Mg2Y Laves phase was studied in DFT (PBEsol), where its V/N equals 25.3 Å³ per atom. In experiments on it, the volume is 25.47 Å³/atom (diffraction).
the yttrium tantalum carbide YTaC2 (R-3m) was studied in DFT (LDA), where its V/N equals 12.6 Å³ per atom.
Within DFT (PBE), Sr2HfTiO6 (I4/m) is found to have a V/N of 13.1 Å³ per atom.
HfO6SiSn (P2) was studied in RPBE, where its V/N equals 20.7 Å³ per atom.
Within PBE+D4, Sb2SeTe2 (R3m) is found to have a V/N of 29.6 Å³ per atom. In experiments on Sb2SeTe2 (R-3m), the volume is 30.32 Å³/atom (302 K, diffraction).
the Co-Au-In compound CoAuIn4 (R-3m) was studied in MACE-MPA-0 (machine-learned potential), where its V/N equals 22.1 Å³ per atom.
Within DFT (LDA), the manganese cobalt silicide MnCoSi (Pnma) is found to have a V/N of 10.9 Å³ per atom. Measurements on MnCoSi (Pnma) find a volume of 12.27 Å³/atom (diffraction).
Within PET-MAD-S 1.6 (machine-learned potential), sodium (R-3m) is found to have a V/N of 37.6 Å³ per atom. Measurements on Na (Im-3m) find a volume of 37.98 Å³/atom (78 K, diffraction).
BaO6SnSrTi (I-4) was studied in DFT (PBEsol), where its V/N equals 13.0 Å³ per atom.
Pb3S2Se (I4/mmm) was studied in PET-OMAD-S (machine-learned potential), where its V/N equals 26.6 Å³ per atom.
Within PET-MAD-S 1.6 (machine-learned potential), GeSb2Te4 (R-3m) is found to have a V/N of 29.9 Å³ per atom.
the thallium tin fluoride Tl2SnF6 (P-3m1) was studied in PET-MAD-S 1.6 (machine-learned potential), where its V/N equals 16.8 Å³ per atom.
Within SevenNet-0 (machine-learned potential), ZrSnSiGeO8 (Pmmm) is found to have a V/N of 11.0 Å³ per atom.
Within DFT (PBE), MnCoPb (P63/mmc) is found to have a V/N of 16.2 Å³ per atom.
Within DFT (PBE), CdInAlO4 (R3m) is found to have a V/N of 12.6 Å³ per atom.
Within PET-MAD-S 1.6 (machine-learned potential), InSc3N4 (Pmm2) is found to have a V/N of 13.7 Å³ per atom.
Within MACE-MPA-0 (machine-learned potential), WMoN (I41md) is found to have a V/N of 12.2 Å³ per atom.
Within DFT (PBE), Cd2In2AlGaO8 (C2/m) is found to have a V/N of 12.9 Å³ per atom.
Within SevenNet-0 (machine-learned potential), the gallium scandium aluminum oxide Ga2ScAlO6 (P1) is found to have a V/N of 11.2 Å³ per atom.
the gallium aluminum arsenide GaAlAs2 (P3m1) was studied in DFT (PBEsol), where its V/N equals 23.0 Å³ per atom.
Sr3CaAl6O13 (R3m) was studied in DFT (PBEsol), where its V/N equals 15.8 Å³ per atom.
the Mn-Fe-Ni compound MnFeNi2 (Pmmm) was studied in MEAM (force field) (remark: not the ground state), where its V/N equals 11.6 Å³ per atom.
the indium aluminum phosphide InAlP2 (Cm) was studied in PET-MAD-S 1.6 (machine-learned potential), where its V/N equals 22.9 Å³ per atom.
Within DFT (LDA), Ge2S2Sc2Se3 (P-3m1) is found to have a V/N of 20.9 Å³ per atom.